crystal, space group, case, functional, remark, result, expt.
tetragonal Au2Zr, I4/mmm, -, r²SCAN, -, lowest Γ-point phonon frequency excluding acoustic modes (imaginary reported as negative) 99.32 cm-1, -
Sb2SeTe2, -, "two-dimensional crystal, uniaxially strained by -1.5% along a shortest lattice vector", r²SCAN, -, me* 0.13 m_e, -
AlB2-type B2Y, -, biaxially strained by +2% in the (0001) plane, GGA-PBE, -, out-of-plane strain ε⊥ for the (0001) orientation -0.826 %, -
trigonal AlGa5N6, P3m1, -, SevenNet-0 (machine-learned potential), -, V/N 12 Å^3/atom, -
orthorhombic GeO6Si2, C222, under 6 GPa, PBE0@PBE, -, calculated minimum vertical band gap 7.571 eV, -
Sn4S2SeTe, -, sheet, HSE, -, CBM depth below vacuum 3.1 eV, -
tetragonal AlV, P4/mmm, -, GGA-PBE, -, lowest Γ-point phonon frequency excluding acoustic modes (imaginary reported as negative) 252.5 cm-1, -
InGaPSb, Cm, -1.6% uniaxial strain along [001], PET-OMat-S (machine-learned potential), -, energy relative to the unstrained structure 1.163 meV atom⁻¹; applied uniaxial stress (σ > 0 for tension) -0.801 GPa, -
monoclinic BiGaSe8Ta2, P2, using the BiInTa2Se8 cell parameters, PBE+D3(BJ), -, average nearest-neighbor distance ⟨dNN⟩ 2.550 Å; avg. NN distance at the Ga site (6 neighbors) 2.735 Å, -
NaCrN2, I-42d, -0.8% biaxial strain in the (001) plane, AM05, -, DOS near EF (about ±0.2 eV) 0.514 states/eV per atom; degree of spin polarisation around EF 11.30 %; maximum spin magnetic moment on a single atom 0.756 Bohr magnetons, -
HfS2, -, "two-dimensional crystal, uniaxially strained by +4% along a shortest lattice vector", HSE, -, ionization energy 6.8 eV, -
monoclinic Pd2Si4TiZr, Pm, -, GGA-PBEsol, -, a-axis lattice constant 4.842 Å; b 3.736 Å; c-axis lattice parameter 6.727 Å; ρ 6.335 g cm⁻³; average nearest-neighbor distance ⟨dNN⟩ 2.474 Å; cell angle beta (conventional cell) 90.30 degrees, -
cubic CaO4Rh2, Fd-3m, sheared by +1.5% between the [001] and [110] axes, PET-OMat-S+D3(BJ) (machine-learned potential), -, energy relative to the unstrained structure 0.336 meV atom⁻¹; shear stress component 0.617 GPa, -
La4Sb3, I-43d, -, GGA-PBEsol, -, E_f -1.2 eV atom⁻¹, "formation enthalpy = -832.1 kJ/mol (300 K, direct-reaction isoperibol calorimetry)"
monoclinic Ge3Pt4Si, Pm, -, TPSS, -, DOS near EF (about ±0.2 eV) 0.249 states/eV per atom, -
monoclinic Hf2O7SSi2, Cm, -, MACE-MPA-0 (machine-learned potential), -, lowest Γ-point phonon frequency excluding acoustic modes (imaginary reported as negative) 61.25 cm-1, -
CuAl, P-6m2, "-2.25% uniaxial strain along [0001], other dimensions held", GGA-PBE, -, lowest Γ-point phonon frequency excluding acoustic modes (imaginary reported as negative) 184.9 cm-1, -
orthorhombic MoO3, -, -, rev-vdW-DF2, -, ρ 4.679 g cm⁻³; average nearest-neighbor distance ⟨dNN⟩ 1.770 Å; a-axis lattice constant 14.14 Å; b 3.703 Å; c-axis lattice parameter 3.902 Å; shortest Mo–X distance (X any atom) 1.684 Å, "density = 4.7 g/cm³ (rhombic), a = 13.853, b = 3.696, c = 3.961 Å (293 K, diffraction, on the paper's own axes)"
orthorhombic BrCl3K4, Pmmm, biaxially strained by +1.2% in the (010) plane, DFT-LDA, -, me* 0.35 m_e, -
AsGa, -, biaxially strained by +2% in the (110) plane, TASK, -, me* 0.07 m_e, unstrained AsGa (F-43m): electron mass = 0.07 m_e (300 K)
orthorhombic GaIn2P3, Imm2, using the In2GaAs3 cell parameters, r²SCAN, -, calculated band gap 0.6 eV, -
SnSiO4, C2, +2.4% biaxial strain in the (010) plane, mBJ, -, calculated band gap 4.5 eV, -
trigonal CdTe2Zn, P3m1, -, GGA-PBEsol, -, V/N 31 Å^3/atom, -
ZnTiPt2, Fm-3m, -, r2SCAN+SOC, -, DOS near EF (about ±0.2 eV) 0.629 states/eV per atom; mean Fermi speed 4.626 10⁵ m/s, -
Nb2SSe3, P-3m1, -, LDA+SOC, doubtful, DOS near EF (about ±0.4 eV) 0.703 states/eV per atom, -
tetragonal NiPtZr2, P4/mmm, -, PET-OMat-S (machine-learned potential), -, bulk modulus B 145 GPa, -
tetragonal LaPt4Si4Y, P4mm, -, GGA-PBEsol, -, V/N 17 Å^3/atom, -
orthorhombic GdPd, Cmcm, "uniaxial [010] strain of -1.5%, laterally clamped", GGA-PBEsol, -, magnetic moment 3.6 μB/atom, -
ZrTaCoSi2, I-4m2, -3% biaxial strain in the (001) plane, GGA-PBE, -, a-axis lattice constant 3.697 Å; c-axis lattice parameter 11.33 Å; ρ 8.305 g cm⁻³; average nearest-neighbor distance ⟨dNN⟩ 2.500 Å; minimum first-shell distance around Co 2.490 Å; longest Co bond length in the first coordination shell 2.614 Å, -
rock-salt NNb, -, under 1.5 GPa, GGA-PBE, -, V/N 11 Å^3/atom, NNb (Fm-3m) at ambient pressure: volume = 10.57 Å³/atom (diffraction)
MoReSe4, -, "two-dimensional crystal, in-plane εxx = εyy = -0.5%", r²SCAN, -, workfunction 4.3 eV, -
monoclinic PdPt3Te4, Cm, biaxially strained by +1% in the (010) plane, PBE+D3(BJ), -, calculated band gap 0.0 eV, -